First-principles data

According to SCAN, Mo substituting for Ta (site 2 of 2) in Ti3Ta2NbRu6 (space group P4mm) (1 in 4) (remark: doubtful: it includes the strain energy of another functional's geometry) has a substitution energy of 1.35 eV. According to HSE12s, the (010) surface of SrTiO3 (space group P21/m) (7.7 Å film) has an ionization energy of 6.48 eV. In the lab, SrTiO3 (cubic perovskite, Pm-3m) shows an ionisation energy of 7.5 eV ((001) face, photoelectron spectroscopy). According to r2SCAN+rVV10, a neutral As vacancy (site 1 of 4) in InGaAs2 (space group R3) (32-atom cell) has a largest spin moment on one atom of 0.074 μB. At the r²SCAN level, SnCdS2 (space group P6_3mc) shows a formation energy of -0.54 eV/atom. At the SCAN+rVV10 level, the (1 0 0) face of Al4GaAs4Sb (space group I-4m2) (6.1 Å film) shows an ionization energy of 5.10 eV. At the r²SCAN level, a neutral O vacancy (next to 1 Cu and 1 Fe) in BaLa4FeCu4O13 (space group P4/m) (46-atom cell) shows a mean outward shift of the defect site's first shell of neighbours of 0.022 Å and a largest shift of a host atom of 0.216 Å. At the rVV10 level, ReW2TaSe8 (space group Pmm2) shows a formation energy of -0.43 eV/atom. At the r²SCAN level, a neutral P-on-Ga antisite (site 4 of 5) in Ga5Al2P7 (space group R3m) (42-atom cell, from the pure elements) shows a formation energy of 3.19 eV.